At the the RPA on the rivals' mixture (on r2SCAN's orbitals) level, RuSb in Pnma shows a RPA energy relative to competing phases of 68 meV per atom. At the r²SCAN level, the (100) surface of Ga2Si2O7 in P21/c shows a surface formation energy of 0.76 J/m². At the r2SCAN+rVV10 level, ordered Cd0.5Zn0.5Te0.25S0.75(210) in C2 shows a surface formation energy of 0.53 J/m². At the r²SCAN level, TiNbCu in P4/nmm shows a shear modulus of elasticity of 52 GPa and a Young's modulus of 139 GPa. According to r²SCAN, HfTiAl in P63/mmc has a calculated density of 7.75 g cm⁻³, a decomposition energy (negative if stable) of 19 meV per atom, a crystal binding energy relative to isolated atoms of 5.22 eV/atom and a Fermi-level density of states of 0.86 per eV per atom. At the r2SCAN+rVV10 level, Ti5NbC3 in C2/m shows a volume per atom of 13.3 A^3/atom. At the Boltzmann equation in r2SCAN level, Ga4TiO8 in C2/m shows a fractional contribution of intermode tunnelling to κph at T = 300 K from the phonon Boltzmann equation in r2SCAN of 5.04 %, a max/min LTC anisotropy at 300 K (DFT-r2SCAN + BTE) of 3.15, a smallest eigenvalue of the κL tensor at 300 K (r2SCAN-BTE) of 5.39 W/(m·K), an average frequency-normalised phonon linewidth at 300 K (Boltzmann transport, r2SCAN) of 2.32 %, an orientation-averaged phonon thermal conductivity at 300 K from r²SCAN Boltzmann transport calculations of 10.12 W/(m·K) and a mean phonon thermal conductivity κph at 300 K and 20 nm grain size calculated with the r2SCAN functional of 4.58 W/(m·K). According to r²SCAN, alpha-ThNi2P2 has an enthalpy of formation of -1.12 eV/atom. According to r²SCAN, Au2Cd3In in Pmc21 has a calculated density of 11.09 g cm⁻³, a decomposition energy (negative if stable) of 45 meV per atom, a crystal binding energy relative to isolated atoms of 2.26 eV/atom and a Fermi-level density of states of 0.27 per eV per atom. According to r2SCAN+rVV10, ordered BeSe0.5S0.5 in P-4m2 has a net magnetic moment μ of 0.00 μB/atom. At the r²SCAN level, Sr4Ir2O9 in P-3m1 shows a calculated density of 6.74 g cm⁻³, a decomposition energy (negative if stable) of 76 meV per atom, a crystal binding energy relative to isolated atoms of 5.21 eV/atom and a Fermi-level density of states of 0.16 per eV per atom. According to HSEsol, orthorhombic InS in Pnnm has a theoretical energy band gap of 2.04 eV. In the lab, it shows a band gap of 1.9 eV (orthorhombic). According to r2SCAN+U, FeGa2O4 in Imma has a phonon mean free path at 50% cumulative lattice thermal conductivity at 300 K (BTE, r2SCAN+U) of 122.7 nm, a 4-phonon to total scattering rate ratio τ_4ph⁻¹/τ_tot⁻¹ for heat-carrying modes (phonon BTE, r2SCAN+U, 300 K) of 3.6 % and a ratio of polycrystalline (50 nm grains) to single-crystal lattice thermal conductivity at 300 K in r2SCAN+U of 37.6 %. At the HSEsol, of the electrons alone, at long wavelengths level, TlCl2 in I41/a shows a double refraction of 0.012 and a RI of 1.869. At the PBEsol+U+V (U and V by linear response) level, TiNb3S6 in P6322 (element: Ti) shows a maximum atomic moment m_max within PBEsol+U+V of 0.87 μB. At the r2SCAN+rVV10 with the gap of HSE06, with independent particles level, NaBiSe2 in R-3m shows a thin-film extinction coefficient (k) at λ = 193 nm of 1.62 and a n_film(193 nm) of 0.81. According to r2SCAN+rVV10, BaBi2 in Cmcm has a calculated density of 8.37 g cm⁻³, a decomposition energy (negative if stable) of 31 meV per atom, a crystal binding energy relative to isolated atoms of 3.23 eV/atom and a Fermi-level density of states of 0.24 per eV per atom. According to Meep, on r2SCAN with the gap of HSE06, chalcopyrite LiGaTe2 in I-42d has a wire-grid PER at 248 nm of 59.5 dB and a 248 nm transmittance as a wire-grid polarizer of 41 %. At the r²SCAN level, Dy3Ni7Be2 in R-3m shows a volume per atom of 13.5 A^3/atom. At the HSE06 level, Ca10InNb5O24 in P-1 shows an enthalpy of formation of -2.96 eV/atom. According to r²SCAN, In2IrO6 in P42/mnm has a calculated density of 7.79 g cm⁻³, a decomposition energy (negative if stable) of 62 meV per atom and a crystal binding energy relative to isolated atoms of 4.50 eV/atom. According to r²SCAN, C15 HfNi2 in Fd-3m has a volume per atom of 13.5 A^3/atom. As measured, it has a volume of 13.72 Å³/atom (diffraction). According to an independent-particle absorption spectrum (r2SCAN, shifted to r2SCAN+rVV10's gap), Ca5In2Sb6 in Pbam has a theoretical offset of the absorption edge above Eg of 0.45 eV. According to r2SCAN+rVV10, ordered Mg0.4Hg0.2Zn0.4Se in Cmc21 (temperature: 300) has a c-axis phonon thermal conductivity κph at T = 300 K (Boltzmann transport equation, r²SCAN meta-GGA) of 2.68 W/(m·K).